First-principles data

## gamma-trigermanium tetranitride (Fd3̄m, #227)
vdW-DF3-opt2 results
bulk modulus K: 221 GPa
lab value: bulk modulus 322 GPa (laser ultrasonics)

## γ-Ag2WO4 (Fd-3m)
rVV10 results
cell parameter a: 9.441 Å
lab value: a = 9.335 Å (powder X-ray diffraction)

## Pt₂Al₃ (P3̄m1, #164)
vdW-DF-cx results
formation energy: -0.98 eV/atom
lab value: formation enthalpy -475 kJ/mol (quoted from the de Boer and Pretorius compilations)

## KH3Se2O6 (Pbcn)
vdW-DF-cx results
atomic volume: 13.1 Å3/atom